DFT results

| Compound | Symmetry | Case | Theory | Remark | Result | experiment |
|---|---|---|---|---|---|---|
| barium ditelluride | I4/mcm | vacant Ba site (Va_Ba), growth conditions giving the lowest defect formation energy | r2SCAN+rVV10 with HSE06 band edges | further charges may be stable | formation energy (charge 0, Fermi level at VBM) 1.36 eV; formation energy (charge -1, Fermi level at VBM) 1.41 eV; formation energy (charge -2, Fermi level at VBM) 1.59 eV | - |
| RuSi4P4 | P1 | P vacancy, site 1a at 0.16 0.02 0.32 | r2SCAN with HSE06 band edges | - | number of unpaired electrons (q = +1) 0.00; number of unpaired electrons (q = 0) 1; number of unpaired electrons (q = -1) 0.00; number of unpaired electrons (q = -2) 1; number of unpaired electrons (q = -3) 0.00 | - |
| LuMn4Al8 intermetallic | I4/mmm | neutral vacant Lu site (Va_Lu), Lu-rich conditions | DFT-r2SCAN | - | energy of formation with atoms fixed at their unrelaxed positions 4.04 eV; total moment difference (final − initial) 0.0 Bohr magnetons | - |
| rhodium diarsenide | P2_1/c | O dopant on an As site (O_As), 4e position (0.16, 0.13, 0.82), grown under conditions most conducive to this defect | r2SCAN with HSE06 band edges | further charges may be stable | defect formation enthalpy with the Fermi energy at midgap 1.61 eV | - |
| barium zinc platinum oxide Ba3ZnPtO6 | R-3c | vacant O site (Va_O) | r2SCAN with HSE06 band edges | further charges may be stable | emission bandwidth at 300 K for electron capture by a center of charge +1 0.55 eV | - |
| Ba6PN | C2/m | - | r2SCAN+rVV10 | - | single-layer thickness (outermost atoms, center to center) 3.95 Å; interlayer d-spacing of the bulk 6.88 Å; min. interlayer contact length 4.56 Å | - |
| silver mercuric iodide | P-42m | vacant I site (Va_I), assuming phase equilibrium with the bulk decomposition products | r2SCAN+rVV10 with HSE06 band edges | - | formation energy (charge +1, Fermi level at VBM) 0.15 eV; formation energy (charge 0, Fermi level at VBM) 2.01 eV; formation energy (charge -1, Fermi level at VBM) 2.07 eV | - |
| barium calcium palladium oxide Ba2CaPd3O6 | Fmmm | (001) face, half a layer of Ba termination above 2 O | DFT-r2SCAN | - | surface energy per unit area 1.15 J/m² | - |
| lanthanum aluminum oxide La4Al2O9 | P2_1/c | interstitial Al (Al_i) | r2SCAN with HSE06 band edges | further charges may be stable | 0–0 transition energy for hole capture starting from charge state +1 4.04 eV; relaxation energy E_rel (hole capture, initial charge +1) 1.02 eV; mean phonon energy of the q → q + 1 hole-capture transition with q = +1 67 meV; lower bound on the HR factor for hole capture at charge +1 15.2; classical activation barrier to radiationless hole capture at a centre of charge +1 2.23 eV; emission peak energy for radiative hole capture in charge state +1 3.02 eV | - |
| wurtzite-derived cadmium germanium nitride | - | vacant Ge site (Va_Ge) | r2SCAN with HSE06 band edges | - | number of unpaired electrons (q = +2) 0.00; number of unpaired electrons (q = +1) 1; number of unpaired electrons (q = 0) 0.00 | - |
| BaGeO3 | P212121 | Tm on Ba's site | r2SCAN with HSE06 band edges | 4f levels left out | (−1/+1) transition level above the valence band 4.07 eV; (−1/+1) transition level below the conduction band 1.42 eV | - |
| wurtzite aluminium nitride | - | Sc dopant on an Al site (Sc_Al) | DD-RSH-CAM | - | (0/+1) donor level above the valence band 0.41 eV; donor ionization energy (0/+1) 6.06 eV; acceptor ionization energy (−1/0) 6.41 eV; (−1/0) acceptor level below the conduction band 0.06 eV | - |
| CuAu-I ordered In0.5Ga0.5As | - | Te–Zn defect pair (Te_As–Zn_Ga), ordered alloy phase | DFT-HSE06 | - | total magnetic moment in charge state 0 0 Bohr magnetons | - |
| C6H12N2NiO6(101) slab | P2_1 | H (out of CH) termination above OH3 (out of CONH3), H, half a layer of H, H, CN (out of CONH3), CN, CH, 2 H, C (out of CH) and Ni, from the bulk band edges | DFT-HSE06 | - | ionization energy 5.36 eV | - |
| samarium gold germanide SmAuGe | P6_3mc | (10-10) face, half a layer of Sm termination above AuGe | DFT-r2SCAN | - | surface energy per unit area 1.45 J/m² | - |
| ZnFe2(AsO4)2(OH)2(010) slab | P2_1/c | O termination above FeAsO3H | r2SCAN+U | - | local moment on the iron atoms nearest the surface 3.76 Bohr magnetons | - |
| bismuth sesquioxide | P2_1/c | N dopant on an O site (N_O), 4e Wyckoff site, (x, y, z) = (0.22, 0.05, 0.34) | r2SCAN with HSE06 band edges | further charges may be stable | number of unpaired electrons (q = +3) 2; number of unpaired electrons (q = -1) 0.00 | - |
| ruthenium boride Ru7B3 | P6_3mc | (0001) face, 3 B termination above 3 Ru | DFT-r2SCAN | - | electron work function 5.11 eV | - |
| monoclinic CsSnCl3 | P21/c | (011) surface, ending in Cl over Sn, Cl and Sn, from the bulk band edges | r2SCAN+rVV10 | - | electron affinity (EA) 3.05 eV | CsSnCl3 (Pm-3m): electron affinity = 3.47 eV (film, IPES aligned with DFT DOS) |
| diindium selenide(100) slab | Pnnm | In termination above Se and In | r2SCAN+rVV10 | - | electron work function 4.28 eV | - |
| baddeleyite-type hafnium(IV) oxide | - | La–Ta defect pair (La_Hf–Ta_Hf) | PBE0 | the host may rearrange around La_Hf–Ta_Hf(+2) | (+1/+2) double donor level above the valence band 0.61 eV | - |
| Y3Ir2PdIn2Sn(010) slab | Amm2 | YPdSn termination above In and, on the other side, In termination above Ir | DFT-r2SCAN | - | surface energy averaged over both terminations 1.30 J/m²; half the trace of the mean surface stress tensor (tensile positive) 1.2 N/m | - |
| alpha-monocalcium silicate | C2/c | N dopant on an O site (N_O), site (0.11, 0.33, 0.12), multiplicity 8, Wyckoff letter f | r2SCAN with HSE06 band edges | further charges may be stable | acceptor ionization energy (−1/0) 2.25 eV; (−1/0) acceptor level below the conduction band 4.28 eV | - |
| barium mercury selenide BaHgSe2 | Pmc2_1 | Se on the Hg site (Se_Hg), crystallographic site 2b, atomic coordinates (0.5, 0.35, 0.84) | DFT-HSE06 | further charges may be stable | (+1/+2) double donor level above the valence band 0.41 eV; (+1/+2) double donor level below the conduction band 1.16 eV; (0/+1) donor level above the valence band 0.63 eV; donor ionization energy (0/+1) 0.94 eV; (−2/0) transition level above the valence band 1.17 eV; (−2/0) transition level below the conduction band 0.39 eV | - |